Computed values

Al$_{8}$BSi$_{5}$ (#166)
functional: PET-OMat-S (machine-learned potential)
V/N: 20 Å3/atom

Ga$_{3}$AlAs$_{4}$ (gallium aluminum arsenide) (#6), -1% biaxial strain in the (001) plane
functional: PET-MAD-S 1.6 (machine-learned potential)
V/N: 22 Å3/atom

In2Ga2NAs3 (Pm), +0.5% biaxial strain in the (100) plane
functional: PET-MAD-S 1.6 (machine-learned potential)
V/N: 22 Å3/atom

AlCuSiSe$_{4}$ (#82), -1.5% biaxial strain in the (001) plane
functional: PET-OMat-S (machine-learned potential)
V/N: 23 Å3/atom

wurtzite tin carbide
functional: MACE-MPA-0 (machine-learned potential)
V/N: 16 Å3/atom

Pt$_{3}$SSe$_{5}$ (#156), +2% biaxial strain in the (0001) plane
functional: rev-vdW-DF2
V/N: 20 Å3/atom

BiTe (P63/mmc)
functional: PBE+D3(BJ)
V/N: 40 Å3/atom
lab value: BiTe (P-3m1): volume = 33.94 Å³/atom (diffraction)

cinnabar-type mercuric telluride
functional: PET-OMat-S+D3(BJ) (machine-learned potential)
V/N: 30 Å3/atom
lab value: HgTe (F-43m): volume = 33.70 Å³/atom (diffraction)